Compound & Space group & Theory & Remark & Result & experiment \\
\hline
LaMgNiN3 & C2/m & r2SCAN & - & largest atomic moment 1.10 μB; magnetisation 0.00 T; size of the spin polarisation at Fermi level 0.00 %; lead of parallel spins over the best other order -35 meV per magnetic atom & - \\
IrMnOsSn & No. 216 & r2SCAN & - & largest atomic moment 3.85 μB; magnetisation 0.00 T; size of the spin polarisation at Fermi level 0.00 %; lead of parallel spins over the best other order -17 meV per magnetic atom & - \\
Co2IrSn & P21/m & r2SCAN & - & largest atomic moment 1.99 μB; magnetisation 0.00 T; size of the spin polarisation at Fermi level 0.00 %; lead of parallel spins over the best other order -9 meV per magnetic atom & - \\
C14 Co3Mo2Si & - & r2SCAN & the magnetic order is undecided & largest atomic moment 0.72 μB; magnetisation 0.11 T; size of the spin polarisation at Fermi level 19 %; lead of parallel spins over the best other order -2 meV per magnetic atom & - \\
CaFeMo & No. 59 & r2SCAN & the magnetic order is undecided & largest atomic moment 2.92 μB; magnetisation 0.00 T; size of the spin polarisation at Fermi level 0.00 %; lead of parallel spins over the best other order -3 meV per magnetic atom & - \\
Ir2O6Sn & No. 51 & r2SCAN+rVV10 & the magnetic order is undecided & largest atomic moment 0.11 μB; magnetisation 0.00 T; size of the spin polarisation at Fermi level 1 %; lead of parallel spins over the best other order 0.0 meV per magnetic atom & - \\
Ni3Cu3Te & C2/m & r2SCAN & the magnetic order is undecided & largest atomic moment 0.64 μB; magnetisation 0.00 T; size of the spin polarisation at Fermi level 0.00 %; lead of parallel spins over the best other order -1 meV per magnetic atom & - \\
Fe2GaNi & No. 129 & r2SCAN & - & largest atomic moment 2.77 μB; magnetisation 1.31 T; size of the spin polarisation at Fermi level 27 %; lead of parallel spins over the best other order 53 meV per magnetic atom & Fe2GaNi (inverse Heusler, Hg2CuTi type, F-43m): saturation moment per atom 1.222 μB (SQUID magnetometry) \\
Fe15Nb8Ru & No. 166 & r2SCAN & - & largest atomic moment 2.59 μB; magnetisation 1.22 T; size of the spin polarisation at Fermi level 41 %; lead of parallel spins over the best other order 5 meV per magnetic atom & - \\
CrTaMo4Te6 & Pm & r2SCAN+rVV10 & - & largest atomic moment 2.66 μB; magnetisation 0.00 T; size of the spin polarisation at Fermi level 0.00 %; lead of parallel spins over the best other order -50 meV per magnetic atom & - \\
Cr2CsO6Os & No. 182 & r2SCAN+U & the magnetic order is undecided & largest atomic moment 2.43 μB; magnetisation 0.00 T; lead of parallel spins over the best other order -46 meV per magnetic atom & - \\
As2NiS4 & No. 55 & r2SCAN+rVV10 & - & largest atomic moment 1.33 μB; magnetisation 0.00 T; lead of parallel spins over the best other order -59 meV per magnetic atom & - \\